DFT results

La₂TeO₆ [P321]
functional: HSE06
calculated bandgap: 4.73 eV
observed: La2TeO6 (P212121): optical gap 4.3 eV (roughly, at an unstated temperature, from a diffuse-reflectance Tauc plot, on a powder)

Rh₂CuTe [Fm3̄m], (111)-oriented surface, slab: large
functional: learned potential, on a structure that it relaxed and DFT didn't
machine-learning force field (MLFF) adsorption energy ΔE_ads of H at a geometry relaxed only with the MLFF: 0.02 eV
machine-learning force field (MLFF) adsorption energy ΔE_ads of S at a geometry relaxed only with the MLFF: -0.81 eV
E_ads(H) − E_ads(S) from an MLIP (MLIP-relaxed structure, no DFT relaxation): 0.82 eV

Li2LaGaO4 [I-42m]
functional: r2SCAN0
calculated bandgap: 7.21 eV

ScNbFeAl₃ [R3̄m]
functional: r2SCAN
bulk elastic modulus: 125 GPa

W₃₁N₄₈ [Amm2]
functional: r2SCAN
remark: the magnetic order is undecided
highest magnetic moment on any atom: 0.05 Bohr magnetons
volume magnetization μ_0M: 0.01 T
unsigned degree of spin polarisation at E_F: 14 %

Pd₃Hg [I4/mmm]
functional: r2SCAN
volume: 16.1 A^3/atom

Li₅AlH₂F₆ [P4₃32], ion: Li, by: vacancy, directions: 3
functional: a search for hops corrected in HSE06 (with a learned potential, which alone relaxed some or all structures)
V_Li diffusion barrier E_mig for transport in all three directions at the HSE06 level: 0.12 eV

Lu₂In₄O₉ [P6₃cm]
functional: HSE06
calculated bandgap: 2.94 eV